Calculated properties

According to PBEsol, a neutral Zn vacancy (V_Zn) (site 4 of 4) in MgZn2O3 (P3m1) (36-atom cell, from the pure elements) has an energy of formation of 5.52 eV.
At the CHGNet 0.3.0 (machine-learned potential) level, θ-alumina (C2/m) shows a volume per atom of 9.7 Å^3/atom. Experiment gives Al2O3 (C2/m) a volume of 9.37 Å³/atom (diffraction).
At the PBEsol level, neutral Al on the Ru site (Al_Ru) in RuNiAl2 (P4/mmm) (32-atom cell) shows a mean density of states in a window of roughly ±0.4 eV centred on EF of 0.370 states/eV per atom.
According to r2SCAN, the (001) face of rock salt strontium sulfide (14.9 Å film) has an E_vac − E_VBM of 4.75 eV.
According to PBE, N substituting for O in a sheet of YOI (1 in 8) has an electron work function of 6.33 eV.
At the r2SCAN+D4 level, ordered Cs0.5Rb0.5H2PO4 (Pm) shows a calculated band-gap energy of 6.02 eV.
At the PBE level, a Li dopant on a Ge site (Li_Ge) (site 1 of 3) in ordered Sn0.25Ge0.75C (Pm) (1 in 12) shows a substitution energy of 0.54 eV.
According to r2SCAN+D3(BJ), an isolated sheet of TiS3 (titanium trisulfide) (P21/m) (3 layers) has a cleavage energy of 0.42 J/m2.
According to PBE0, the (0001) face of ilmenite-type cobalt titanate (14.0 Å film) has a total magnetic moment per atom of 0.60 μ_B/atom.
According to WC, the (010) surface of BiSbSeTe2 (Cm) (6.4 Å film) has an electron work function of 4.38 eV.
At the PBE+D3(BJ) level, neutral Te on the S site (Te_S) in Sb2SSeTe (R3m) (35-atom cell, from the pure elements) shows an energy of formation of 0.35 eV.
At the vdW-DF-C09 level, the (010) face of Li4AlTaO6 (Amm2) (15.5 Å film) shows an electron affinity χ of 2.03 eV.